Calculated properties

Hf2OsIn [P4/mmm]; HSE06; cell volume per atom: 19.8 A^3/atom
NiGe [C2/m], +1.5% biaxial strain in the (001) plane; r2SCAN+rVV10; cell volume per atom: 13.4 A^3/atom [experiment: unstrained NiGe (Pnma): volume 13.40 Å³/atom (diffraction)]
Y2Co4Si3P [P4mm], spins alternating (001) planes; PBEsol; cell volume per atom: 14.0 A^3/atom
AuAgS4 [P2/c]; PBEsol; cell volume per atom: 19.6 A^3/atom